First-principles data

Crystal & Space group & Case & Functional & Remark & Result & experiment \\
\hline
CdZnS2 & P-4m2 & neutral S vacancy, 32-atom cell & PBE+D3(BJ) & - & theoretical largest energy gap near the Fermi level 1.677 eV; theoretical gap between the highest occupied and lowest unoccupied levels 1.677 eV & - \\
Cu$_2$WS$_4$ & - & As-for-S substitution (AsS) in a sheet, dopant: As, 25% & r²SCAN & - & theoretical largest energy gap near the Fermi level 1.042 eV; theoretical gap between the highest occupied and lowest unoccupied levels 0.000 eV & - \\
Ge$_3$N$_4$ & P31c & - & BLYP & - & theoretical largest energy gap near the Fermi level 2.337 eV; theoretical gap between the highest occupied and lowest unoccupied levels 2.337 eV & - \\
scheelite-type SrMoO4 & I41/a & neutral Sr vacancy, 24-atom cell & HSEsol & - & theoretical largest energy gap near the Fermi level 3.474 eV; theoretical gap between the highest occupied and lowest unoccupied levels 0.434 eV; total magnetic moment per cell 2 Bohr magnetons; maximum local spin moment 0.520 Bohr magnetons & - \\
AlB$_3$N$_4$ & Amm2 & neutral N-site vacancy (VN) (next to 4 B), supercell of 48 atoms & HSE06@PBE & - & theoretical largest energy gap near the Fermi level 1.945 eV; theoretical gap between the highest occupied and lowest unoccupied levels 0.784 eV; total magnetic moment per cell 1 Bohr magnetons; maximum local spin moment 0.096 Bohr magnetons & - \\
InAlO$_3$ & Cm & Sn-for-In substitution (SnIn) (4-fold site), dopant: Sn, 25% & GGA-PBEsol & - & theoretical largest energy gap near the Fermi level 1.462 eV; theoretical gap between the highest occupied and lowest unoccupied levels 0.000 eV & - \\
Mg3BN3 & P63/mmc & Zn substituting for B, 1 in 8 & AM05 & - & theoretical largest energy gap near the Fermi level 1.498 eV; theoretical gap between the highest occupied and lowest unoccupied levels 0.000 eV & - \\
LiAlS$_2$ & P3m1 & Pb-for-Al substitution (PbAl), sublattice concentration 1/9 & GGA-PBEsol & - & theoretical largest energy gap near the Fermi level 2.119 eV; theoretical gap between the highest occupied and lowest unoccupied levels 0.000 eV & - \\
Ge3SSeTe & - & In(Ge) (next to 3 Se) in a sheet, on 1 of 12 sublattice sites & r²SCAN & - & theoretical largest energy gap near the Fermi level 0.337 eV; theoretical gap between the highest occupied and lowest unoccupied levels 0.000 eV & - \\
HfZrO$_4$ & P-4m2 & neutral Zr-site vacancy (VZr), 24-atom supercell at +2.4% (001) epitaxial strain & HSE06@PBE & - & theoretical largest energy gap near the Fermi level 3.812 eV; theoretical gap between the highest occupied and lowest unoccupied levels 1.604 eV; total magnetic moment per cell 4 Bohr magnetons; maximum local spin moment 0.398 Bohr magnetons & - \\
Cd$_3$Zn$_3$S$_5$Te & P3m1 & neutral Zn-on-Cd antisite defect (ZnCd) (site 3 of 3), supercell of 36 atoms & HSE03 & - & theoretical largest energy gap near the Fermi level 0.871 eV; theoretical gap between the highest occupied and lowest unoccupied levels 0.871 eV & - \\
Ga8Se5S3 & Cm & - & PBE0@PBE & - & theoretical largest energy gap near the Fermi level 2.506 eV; theoretical gap between the highest occupied and lowest unoccupied levels 2.506 eV & - \\
CsRb$_3$H$_4$ & Pm-3m & neutral Rb-site vacancy (VRb), supercell of 32 atoms & GGA-PBE & doubtful: the moment doesn't fit the electron count, so bands are partly filled on this k-mesh & theoretical largest energy gap near the Fermi level 2.512 eV; theoretical gap between the highest occupied and lowest unoccupied levels 0.000 eV & - \\
AlB2N3 & Cm & neutral N vacancy (next to 1 B), 30-atom cell & GGA-PBE & - & theoretical largest energy gap near the Fermi level 0.692 eV; theoretical gap between the highest occupied and lowest unoccupied levels 0.428 eV & - \\
HfOS & P2$_1$3 & F-for-O substitution (FO), sublattice concentration 1/8 & DFT-LDA & - & theoretical largest energy gap near the Fermi level 2.494 eV; theoretical gap between the highest occupied and lowest unoccupied levels 0.000 eV & - \\
Y$_2$TaNbO$_8$ & C2 & neutral O-site vacancy (VO) (site 4 of 4), supercell of 24 atoms & GGA-PBE & - & theoretical largest energy gap near the Fermi level 2.719 eV; theoretical gap between the highest occupied and lowest unoccupied levels 0.889 eV & - \\
LiIO$_3$ & P3 & W-for-I substitution (WI), sublattice concentration 1/6 & r2SCANh & - & theoretical largest energy gap near the Fermi level 4.001 eV; theoretical gap between the highest occupied and lowest unoccupied levels 0.000 eV; total magnetic moment per cell 1 Bohr magnetons; maximum local spin moment 0.263 Bohr magnetons & undoped LiIO3 (P63): band gap 4.37 eV (room-temperature experimental gap) \\
InGaN$_2$ & P3m1 & neutral Ga-site vacancy (VGa) (site 2 of 2), supercell of 32 atoms & HSE & doubtful & theoretical largest energy gap near the Fermi level 0.921 eV & In0.5Ga0.5N (alloy, wurtzite, P63mc): band gap 1.75 eV (film, 295 K, optical absorption) \\
Al3GaN4 & Pm-3m & - & RPBE+D3(BJ) & - & theoretical largest energy gap near the Fermi level 1.903 eV; theoretical gap between the highest occupied and lowest unoccupied levels 1.903 eV & Al0.75Ga0.25N (alloy, wurtzite, P63mc): band gap 5.25 eV (film, 300 K, deep-UV photoluminescence) \\
rock-salt RbH & Fm-3m & neutral H vacancy, 32-atom cell & GGA-PBEsol & - & theoretical largest energy gap near the Fermi level 2.015 eV; theoretical gap between the highest occupied and lowest unoccupied levels 0.337 eV & undoped RbH (Fm-3m): optical gap 4.91 eV (at an unstated temperature, by optical transmission) \\
sillimanite (Al2SiO5) & Pnma & - & GGA-PBEsol & - & theoretical largest energy gap near the Fermi level 5.107 eV; theoretical gap between the highest occupied and lowest unoccupied levels 5.107 eV & band gap 9.1 eV (single crystal, XPS valence edge plus core-level electron energy loss onset) \\
BiSbSTe2 & R3m & Cd substituting for Sb, 1 in 7 & r2SCAN+D3(BJ) & - & theoretical largest energy gap near the Fermi level 0.621 eV; theoretical gap between the highest occupied and lowest unoccupied levels 0.000 eV & - \\
Mo2SSe3 & P3m1 & neutral Se-on-S antisite, 24-atom cell & r2SCAN0 & - & theoretical largest energy gap near the Fermi level 1.977 eV; theoretical gap between the highest occupied and lowest unoccupied levels 1.977 eV & - \\
In$_2$Ga$_2$Se$_3$Te & P3m1 & - & HSE & - & theoretical largest energy gap near the Fermi level 0.557 eV; theoretical gap between the highest occupied and lowest unoccupied levels 0.557 eV & - \\